Simulation summary

Within r²SCAN+rVV10, NiPS3 [C2/m] (+1% biaxial strain in the (001) plane, other dimensions held) is found to have a calculated minimum vertical band gap of 1.656 eV. In the lab, unstrained NiPS3 (monoclinic, C2/m) shows a band gap of 1.6 eV (approximate).

half-Heusler TiNiSi (ε_biax = -3.6% in the (110) plane) was studied in PBEsol, where its calculated minimum vertical band gap equals 0.967 eV.

Within HSE06@PBE, antifluorite Li2Te is found to have a calculated minimum vertical band gap of 3.937 eV.

cubic CsKTeCl6 [No. 216] (ε_biax = +4.5% in the (111) plane) was studied in HSE06, where its calculated minimum vertical band gap equals 3.633 eV.

tetragonal HgBr [No. 139] was studied in LDA, where its calculated minimum vertical band gap equals 2.494 eV.

Within GW (G0W0@PBE), orthorhombic Al3P2As [No. 44] ([001] axis strained uniaxially by -0.75%) is found to have a calculated minimum vertical band gap of 2.313 eV.

tetragonal NbO2 [No. 88] ([001] axis strained uniaxially by -1.6%) was studied in HSE06@PBE, where its calculated minimum vertical band gap equals 1.435 eV.

Within rev-vdW-DF2, orthorhombic AlB2N3 [No. 63] (at 4 gigapascals) is found to have a calculated minimum vertical band gap of 2.813 eV.

low cristobalite (SiO2) was studied in HSE06@PBE, where its calculated minimum vertical band gap equals 7.530 eV. When SiO2 (P42/mnm) is measured, the optical gap is 8.75 eV (single crystal, 290 K, optical absorption threshold).

Pb2CaMoO6 [Fm-3m] (on the lattice of Ba2CaMoO6) was studied in HSE06@PBE, where its calculated minimum vertical band gap equals 3.458 eV.

Within PBEsol, Ca2Mg4AsBi3 [Cm] is found to have a calculated minimum vertical band gap of 0.392 eV.

Within HSE06@PBE, orthorhombic BaSi6N8 [No. 44] (ε_biax = -0.5% in the (100) plane) is found to have a calculated minimum vertical band gap of 5.016 eV.